Q: What does PET-OMat-S (machine-learned potential) give for B20 NiSi (space group P213)?
A: The mean atomic volume is 11.4 Å3/atom.
Measurements on NiSi (Pnma) find a volume of 12.15 Å³/atom (diffraction).

Q: What does LDA give for K4SbTaO6 (space group P3) (-3% uniaxial strain along [0001])?
A: The calculated bandgap is 2.99 eV.

Q: What does r2SCAN give for alpha-germanium nitride ((0001) plane strained biaxially by +1%)?
A: The electron effective mass m* is 0.25 m_0.

Task: estimate the r²SCAN0 result for GeSi2N4 (space group #122).
Answer: calculated bandgap 5.62 eV

Task: estimate the r2SCAN result for LuScAl4O8 (space group #12) (using the LuScFe4O8 cell parameters) (remark: doubtful).
Answer: DOS within ~0.4 eV of EF 0.282 states/eV per atom

Q: What does PET-OMAD-S (machine-learned potential) give for Ga6AlN2As5 (space group #8)?
A: The min. optical phonon freq. at Γ (imag. as negative) is 55.54 cm-1.

Task: estimate the PBE+D3(BJ) result for WMoS3Te (space group #156) (under +0.75% shear between [1-100] and [0001]).
Answer: calculated lowest direct band-gap energy E_dir 1.255 eV

Q: What does PBE give for K2PtBr4 (space group P4/mmm)?
A: The electron effective mass m* is 0.75 m_0.